Calculated properties

LaAsO3 (P21/m)
functional: HSE06 hybrid DFT
calculated band-gap energy: 3.96 eV

Nb$_{4}$O$_{5}$ (I4/m, #87)
functional: r²SCAN0
calculated band-gap energy: 0.00 eV

GaZrNbO$_{6}$ (P321, #150)
functional: HSE06 hybrid DFT
calculated band-gap energy: 4.72 eV

Mg2GeTe4 (Fd-3m)
functional: r²SCAN+rVV10
calculated band-gap energy: 0.00 eV

MgCu$_{2}$Be$_{3}$ (P6/mmm, #191)
functional: r2SCAN meta-GGA
calculated band-gap energy: 0.00 eV

Li$_{3}$TeF (Pm$\bar{3}$m, #221)
functional: HSE06 hybrid DFT
calculated band-gap energy: 3.58 eV

KGd(CO$_{3}$)$_{2}$ (Pmc2$_{1}$, #26)
functional: HSE06 hybrid DFT
calculated band-gap energy: 5.53 eV

Na4CuSc2In3ZrS12 (P2/m)
functional: HSE06 hybrid DFT
calculated band-gap energy: 1.51 eV

KGe2TaO7 (P-31c)
functional: HSE06 hybrid DFT
calculated band-gap energy: 5.93 eV

hexagonal MgSr4SiTe2Se (P63/mmc)
functional: G0W0 with spin-orbit coupling
calculated band-gap energy: 1.42 eV

ZrZnSi (Pnma, #62)
functional: r2SCAN meta-GGA
calculated band-gap energy: 0.00 eV

Mo$_{2}$O$_{5}$(TeO$_{3}$) (P$\bar{1}$, #2)
functional: r²SCAN+rVV10
calculated band-gap energy: 1.57 eV

LiHf$_{2}$S$_{3}$ (Fddd, #70)
functional: r2SCAN meta-GGA
calculated band-gap energy: 0.00 eV

TiAgAu (Pnma)
functional: r2SCAN meta-GGA
calculated band-gap energy: 0.00 eV

CeIn$_{7}$(BO$_{3}$)$_{8}$ (R$\bar{3}$, #148)
functional: r2SCAN meta-GGA
calculated band-gap energy: 0.25 eV

KCdAs (P4/nmm, #129)
functional: HSE06 hybrid DFT
calculated band-gap energy: 0.90 eV

CuHgI3 (C2221)
functional: HSE06 with spin-orbit coupling
calculated band-gap energy: 1.56 eV

Co$_{4}$GeB (Pnma, #62), no spin
functional: r2SCAN meta-GGA
calculated band-gap energy: 0.00 eV

BaCo$_{2}$P$_{2}$ (I4/mmm, #139)
functional: r2SCAN meta-GGA
calculated band-gap energy: 0.00 eV

Ni$_{4}$GaGeSi$_{2}$ (Pm, #6)
functional: r²SCAN+rVV10
calculated band-gap energy: 0.00 eV

InGa$_{2}$AlTe$_{4}$ (P3m1, #156)
functional: HSE06 hybrid DFT
calculated band-gap energy: 1.10 eV

NaLi$_{2}$Mg$_{6}$Ga$_{3}$Te$_{12}$ (I$\bar{4}$2m, #121)
functional: HSE06 hybrid DFT
calculated band-gap energy: 2.71 eV

Zr$_{5}$Sb$_{3}$O (Pnma, #62)
functional: r2SCAN meta-GGA
calculated band-gap energy: 0.00 eV

GeW$_{2}$O$_{8}$ (P2$_{1}$2$_{1}$2$_{1}$, #19)
functional: HSE06 hybrid DFT
calculated band-gap energy: 3.77 eV

Lu$_{2}$SeS$_{2}$ (P3$_{1}$21, #152)
functional: HSE06 hybrid DFT
calculated band-gap energy: 3.11 eV

TlCuMg17Cd5S24 (P1)
functional: r²SCANh
calculated band-gap energy: 1.71 eV

Li4CuGa2SbS8 (P-42m)
functional: r²SCAN+rVV10
calculated band-gap energy: 0.94 eV

Ca$_{3}$GeO (Pnma, #62)
functional: HSE06 hybrid DFT
calculated band-gap energy: 0.68 eV
observed: Ca3GeO (Imma): band gap 0.8 eV (powder, diffuse reflectance)

Ti$_{7}$Sn$_{3}$O$_{20}$ (Cmmm, #65)
functional: DD-r²SCANH with spin-orbit coupling
calculated band-gap energy: 3.64 eV

Ti$_{3}$SiB$_{4}$ (P$\bar{6}$m2, #187)
functional: r2SCAN meta-GGA
calculated band-gap energy: 0.00 eV

Ti$_{4}$Ni$_{11}$Pt (C2/m, #12)
functional: r2SCAN meta-GGA
calculated band-gap energy: 0.00 eV

K$_{3}$TaNb$_{2}$O$_{9}$ (Cmm2, #35)
functional: HSE06 hybrid DFT
calculated band-gap energy: 3.09 eV